Calculated properties

compound  space group  theory  average volume per atom [Å³/atom]  experiment
YAl$_5$ intermetallic  #182  r²SCAN  18.4  -
CsRb$_4$CuO$_2$Se  #123  r²SCAN+rVV10  31.6  -
CePa$_3$Se$_8$ (cerium protactinium selenide)  #166  r²SCAN+rVV10  26.9  -
La$_6$Au$_2$ON  #14  r²SCAN+rVV10  25.2  -
C10H10Cl10Cu3N2  P-1  r²SCAN+rVV10  14.4  volume 14.90 Å³/atom (150 K, diffraction)
Sc$_2$MgHf intermetallic  #166  r²SCAN  23.7  -
Tl$_4$CdV$_5$O$_{15}$Cl  #75  r²SCAN  17.6  volume 17.40 Å³/atom (diffraction)
Rh$_2$PtZn$_3$ intermetallic  #164  r²SCAN  13.5  -
FeNi$_2$InC (iron nickel indium carbide)  #123  r²SCAN  11.6  -
Na2In2IrO6  C2/m  r²SCAN  13.1  -
ScHf$_2$Pt$_3$ intermetallic  #59  r²SCAN  18.6  -
CsK$_2$VCl$_6$ (cesium potassium vanadium chloride)  #146  r²SCAN+U+rVV10  32.0  -
Tl$_3$Pb$_4$ intermetallic  #139  r²SCAN  30.9  -
β-rubidium silanide  -  r²SCAN  18.3  -
Li$_3$OsO$_4$ (lithium osmium oxide)  #13  r²SCAN  9.0  -
ScZr$_2$Fe$_4$Ge$_4$ (scandium zirconium iron germanide)  #71  r²SCAN  15.8  -